First-principles data

When Mg2Pb2S5Sn (#160) (pressure: 3 GPa) is calculated with r2SCAN meta-GGA, the unit-cell edge length a is 3.905 Å, the c-axis lattice parameter is 49.27 Å, the mass density is 5.679 g/cm³, the average nearest-neighbour interatomic distance is 2.732 Å, the minimum distance from Pb to its nearest neighbors is 2.903 Å and the longest Pb bond length in the first coordination shell is 2.934 Å.
We ran r2SCAN meta-GGA on CHf6NO (#149) (-4.5% uniaxial deformation along [1-100]) and found that its unit-cell edge length a is 5.436 Å, its c-axis lattice parameter is 5.209 Å, its mass density is 13.49 g/cm³, its average nearest-neighbour interatomic distance is 2.218 Å, its minimum distance from O to its nearest neighbors is 2.235 Å and its longest O bond length in the first coordination shell is 2.333 Å.
Experiment gives Hf2Si (I4/mcm) a = 6.553, c = 5.186 Å (Al2Cu type) and a density of 11.7 g/cm³ (C16, X-ray density). We ran r2SCAN meta-GGA on Hf2Si (I4/mcm) and found that its unit-cell edge length a is 6.559 Å, its c-axis lattice parameter is 5.169 Å, its mass density is 11.50 g/cm³, its average nearest-neighbour interatomic distance is 2.723 Å, its minimum distance from Hf to its nearest neighbors is 2.793 Å and its longest Hf bond length in the first coordination shell is 3.501 Å.
When MoN2 (#187) (pressure: 4 GPa) is calculated with r2SCAN meta-GGA, the unit-cell edge length a is 2.896 Å, the c-axis lattice parameter is 3.873 Å, the mass density is 7.319 g/cm³, the average nearest-neighbour interatomic distance is 1.621 Å, the minimum distance from Mo to its nearest neighbors is 2.082 Å and the longest Mo bond length in the first coordination shell is 2.082 Å.
When AlGa2NAs2 (Imm2) (+0.75% uniaxial strain along [100]) is calculated with r2SCAN meta-GGA, the unit-cell edge length a is 3.733 Å, the length of lattice vector b is 3.776 Å, the c-axis lattice parameter is 15.41 Å, the mass density is 5.050 g/cm³, the average nearest-neighbour interatomic distance is 2.221 Å and the minimum distance from Al to its nearest neighbors is 2.027 Å.
When Ba2CuO6Te (#139) is calculated with r2SCAN meta-GGA (remark: doubtful: two programs disagree under PBEsol), the unit-cell edge length a is 5.601 Å, the c-axis lattice parameter is 8.673 Å and the average nearest-neighbour interatomic distance is 2.119 Å.
We ran r2SCAN meta-GGA on Al3NPAs (P3m1) (at 4 GPa) and found that its unit-cell edge length a is 3.610 Å, its c-axis lattice parameter is 8.993 Å, its mass density is 3.285 g/cm³, its average nearest-neighbour interatomic distance is 2.125 Å, its minimum distance from P to its nearest neighbors is 2.269 Å and its longest P bond length in the first coordination shell is 2.318 Å.
We ran HSE06 hybrid DFT on Ge2Si5Sn (#121) and found that its unit-cell edge length a is 5.638 Å, its c-axis lattice parameter is 11.24 Å, its mass density is 3.758 g/cm³ and its average nearest-neighbour interatomic distance is 2.398 Å.
As measured, unstrained LiO3Ta (R3c) has a = 5.151, c = 13.775 Å (synchrotron powder X-ray diffraction) and a density of 7.5 g/cm³ (single crystal). We ran r2SCAN meta-GGA on ferroelectric LiO3Ta (#161) (+1.5% isotropic strain within the (0001) plane) and found that its unit-cell edge length a is 5.214 Å, its c-axis lattice parameter is 13.69 Å, its mass density is 7.291 g/cm³, its average nearest-neighbour interatomic distance is 1.953 Å, its minimum distance from O to its nearest neighbors is 1.923 Å and its longest O bond length in the first coordination shell is 2.297 Å.
When CdSn2Te4Zn (#12) is calculated with r2SCAN meta-GGA, the unit-cell edge length a is 14.34 Å, the length of lattice vector b is 4.340 Å, the c-axis lattice parameter is 7.537 Å, the mass density is 6.660 g/cm³, the average nearest-neighbour interatomic distance is 2.994 Å and the conventional unit cell angle β is 100.3 degrees.
We ran HSE06 hybrid DFT on MgHgZnTe3 (P2) and found that its unit-cell edge length a is 4.410 Å, its length of lattice vector b is 10.15 Å, its c-axis lattice parameter is 4.411 Å, its mass density is 6.398 g/cm³, its average nearest-neighbour interatomic distance is 2.766 Å and its average bond length from Hg to its 4 closest atoms is 2.862 Å.
We ran r2SCAN meta-GGA on C2GeSi (#160) (pressure: 20 GPa) and found that its unit-cell edge length a is 3.060 Å, its c-axis lattice parameter is 15.70 Å, its mass density is 4.880 g/cm³, its average nearest-neighbour interatomic distance is 1.728 Å, its minimum distance from Si to its nearest neighbors is 1.871 Å and its longest Si bond length in the first coordination shell is 1.871 Å.
When B3N2P (Imm2) (+2.4% biaxial strain in the (100) plane) is calculated with GGA-PBEsol, the unit-cell edge length a is 2.755 Å, the length of lattice vector b is 8.598 Å, the c-axis lattice parameter is 4.034 Å, the mass density is 3.176 g/cm³, the average nearest-neighbour interatomic distance is 1.674 Å and the minimum distance from P to its nearest neighbors is 1.864 Å.
When Cd6SeTe5 (#8) (+0.75% isotropic strain within the (010) plane) is calculated with HSE06 hybrid DFT, the unit-cell edge length a is 22.85 Å, the length of lattice vector b is 4.560 Å, the c-axis lattice parameter is 8.004 Å, the mass density is 5.579 g/cm³, the average nearest-neighbour interatomic distance is 2.789 Å and the minimum distance from Se to its nearest neighbors is 2.689 Å.
When unstrained BNi2 (C16, I4/mcm) is measured, a = 4.991, c = 4.247 Å. When unstrained BNi2 (I4/mcm) is measured, the density is 7.9 g/cm³ (298 K). We ran r2SCAN meta-GGA on BNi2 (#140) (-2.4% uniaxial deformation along [001]) and found that its unit-cell edge length a is 4.962 Å, its c-axis lattice parameter is 4.113 Å, its mass density is 8.410 g/cm³, its average nearest-neighbour interatomic distance is 2.095 Å, its minimum distance from Ni to its nearest neighbors is 2.115 Å and its longest Ni bond length in the first coordination shell is 2.642 Å.
When ClRb (Fm-3m) is measured, a = 6.58 Å (rock-salt, 298 K) and the density is 2.8 g/cm³ (halite type). When B1 ClRb is calculated with r2SCAN meta-GGA, the unit-cell edge length a is 6.611 Å, the mass density is 2.779 g/cm³, the average nearest-neighbour interatomic distance is 3.306 Å and the minimum pair distance r_min around Rb sites is 3.306 Å.